mBEEF gives Cu3Au-type PtMn₃ a volume of 15 Å³/atom. In the lab, PtMn3 (Pm-3m) shows a volume of 14.08 Å³/atom (diffraction).

DFT (PBEsol) gives ordered Ni₃Sb₀.₅As₀.₅ (Cmmm) a lowest optical phonon at the zone centre (negative if imaginary) of -64.68 cm⁻¹.

MACE-MPA-0 (machine-learned potential) predicts that Mg₄S₂SeTe (Cm) has a formation energy of -1.2 eV/atom.

r2SCAN+SOC predicts that BiAu₃Te₄ (C2/m) (remark: doubtful: it includes the strain energy of another functional's geometry) has a formation energy of -0.1 eV/atom.

DFT (r2SCAN) predicts that GaRhPdTi (I4̄m2) (remark: doubtful) has a resistivity at 300 K of 41 μΩ cm.

PET-OMAD-S (machine-learned potential) gives AlGa₃P₂As₂ (Pmm2) (pressurized to 1.5 GPa) a volume of 21 Å³/atom.

DFT (LDA) gives stibnite antimony trisulfide (under biaxial strain of +1.5% in the (001) plane) a volume of 23 Å³/atom. When unstrained Sb2S3 (Pnma) is measured, the volume is 24.41 Å³/atom (diffraction).

DFT (LDA) predicts that Os₂S₅ (C2/m) has a volume of 19 Å³/atom.

HSE12s gives CaScS2 (P4/mmm) (on the lattice of CaYS2) a computed band gap of 0.0 eV.

DFT (r2SCAN) predicts that SnZnAu₂Se₃S (Cm) has a volume of 25 Å³/atom.

DFT (r2SCAN) gives RbNaLi2Se2 (P4mm) a volume of 25 Å³/atom.

hybrid DFT (HSE06) gives RuMn₂C₆P₆ (P3̄1m) (remark: not the ground state) a magnetic moment of 0.7 μB/atom.

SevenNet-0 (machine-learned potential) gives Al₃RhWTi (Amm2) a volume of 15 Å³/atom.

hybrid DFT (HSE06) predicts that Y4AuZn (P4/mmm) has a density of states within about 0.2 eV of the Fermi level of 0.789 states/eV per atom, a shear modulus (Hill average) of 35.64 GPa, a Young's modulus (Hill average) of 88.26 GPa, an elastic constant C11 of 105.5 GPa, an elastic constant C12 of 31.47 GPa and an elastic constant C13 of 35.81 GPa.

DFT (r2SCAN) gives NbV₃Hf₂N₆ (P6̄m2) a volume of 10 Å³/atom.

hybrid DFT (HSE06) gives OsNaCsO₄ (I4̄) a computed smallest direct gap of 2.596 eV, a shear modulus (Hill average) of 5.80 GPa, a Young's modulus (Hill average) of 15.39 GPa, an elastic constant C11 of 28.28 GPa, an elastic constant C12 of 5.51 GPa and an elastic constant C13 of 10.35 GPa.

hybrid DFT (HSE06) predicts that AgCNS (C2/c) (+4.5% shear strain between [010] and [100]) has a computed smallest direct gap of 3.952 eV, an energy relative to the unstrained cell of 1.050 meV/atom and a shear stress of 0.414 GPa.

DFT (PBEsol) gives Cd3Al2Te6 (R3) (on the lattice of Zn3Al2Te6) a lowest optical phonon at the zone centre (negative if imaginary) of 24.94 cm⁻¹, a mean electronic relative permittivity of 8.956, a long-wavelength refractive index (mean over directions) of 2.993 and a birefringence (extraordinary less ordinary index) of 0.165.

DFT (PBEsol) gives Nb2S5 (C2/c) a volume of 20 Å³/atom.

PET-MAD-S 1.6 (machine-learned potential) gives TaNbMoP3 (R3) a formation energy of -0.9 eV/atom.

hybrid DFT (HSE06) predicts that lithium peroxide (C2/m) has a volume of 9 Å³/atom. In experiments on LiO (P63/mmc), the volume is 8.37 Å³/atom (diffraction).

hybrid DFT (HSE06) gives VW₂Ta₃ (P4/mmm) a volume of 16 Å³/atom.

DFT (PBEsol) predicts that ZnLuAsO (R3̄m) has a volume of 16 Å³/atom.

DFT (PBEsol) gives Y3Ni2Au (P4/mmm) (remark: without LO-TO splitting) a highest zone-center phonon of 180 cm-1.

DSH gives Sr₆S₅Se (C2/m) (under biaxial strain of +0.75% in the (001) plane) a computed band gap of 4.2 eV.

DFT (PBEsol) predicts that AgScBaS₂Se (Cmcm) (pressurized to 1 GPa) (remark: without LO-TO splitting) has a highest zone-center phonon of 306 cm-1.

r2SCAN+D3(BJ) gives Zr₃S₅Te (P3m1) (-1.5% [112̄0] uniaxial strain) a computed band gap of 0.0 eV.

rVV10 gives Sn₂PtPdS₈ (P1̄) (+3.6% biaxial (100) strain at constant perpendicular cell length) (remark: without LO-TO splitting) a highest zone-center phonon of 301 cm-1.

DFT (LDA) gives Al₃RhIr₂ (Cmmm) (under biaxial strain of -2% in the (001) plane) a computed band gap of 0.0 eV.

HSE12s gives Al₅N₂P₂Sb (R3m) (+2.25% [112̄0] uniaxial strain) a density of states within about 0.2 eV of the Fermi level of 0.134 states/eV per atom.

MACE-MPA-0 (machine-learned potential) predicts that KNbS3 (R-3) has a bulk modulus of 24 GPa.

DFT (LDA) gives HfBaP₂ (R3̄m) a volume of 23 Å³/atom.